Computed values

Compound & Symmetry & measured & Functional & Result \\
\hline
CuAs$_2$F$_8$ & C2/m, no. 12 & - & HSE06 & theoretical smallest direct gap 4.35 eV \\
CaFe2As2 & I4/mmm & Néel temperature = 173 K (Fe sublattice, undoped), highest magnon energy = 200 meV (roughly, in the slightly orthorhombic low-temperature phase, at 10 K, by inelastic neutron scattering, on co-aligned single crystals) & r2SCAN & critical temperature for antiferromagnetic order 247 K; magnetic transition temperature (MFA) 404 K; Curie-Weiss temperature θ$_{CW}$ -784 K; energy span of the magnon dispersion 376 meV; speed of the fastest magnons 90 km/s; magnon velocity (minimum) 44 km/s \\